First-principles data

Al2Se2S (P1)
functional: DFT (r2SCAN)
atomic volume: 24.2 Å^3/atom

FeB (I41/amd)
functional: DFT (PBEsol)
atomic volume: 7.8 Å^3/atom
experiment: FeB (Pnma): volume 8.23 Å³/atom (300 K, diffraction)

ErNi3Si2 (P6/mmm)
functional: PET-OMat-S (machine-learned potential)
atomic volume: 13.8 Å^3/atom

Au3Y (Pmmn)
functional: DFT (r2SCAN)
atomic volume: 19.8 Å^3/atom

InCu5Au6 (P2/m)
functional: PET-OMat-S (machine-learned potential)
atomic volume: 15.8 Å^3/atom

Zn12Sb5As3O24 (P1)
functional: DFT (PBEsol)
atomic volume: 15.9 Å^3/atom

L12 Ir3Nb
functional: r²SCAN+rVV10
atomic volume: 14.7 Å^3/atom
experiment: volume 14.75 Å³/atom (diffraction)

Sc3Ni2Ga (P4/mmm)
functional: MACE-MPA-0 (machine-learned potential)
atomic volume: 16.9 Å^3/atom

D024 Pd3Ti
functional: r²SCAN+SOC
atomic volume: 14.8 Å^3/atom
experiment: Pd3Ti (Pm-3m): volume 13.94 Å³/atom (diffraction)

Ga4BaO7 (P63/m)
functional: r²SCAN-L
atomic volume: 12.9 Å^3/atom

Sn2SrBaN4 (I-4)
functional: DFT (PBEsol)
atomic volume: 17.5 Å^3/atom

LiCNS (Pnma)
functional: DFT (PBEsol)
atomic volume: 14.6 Å^3/atom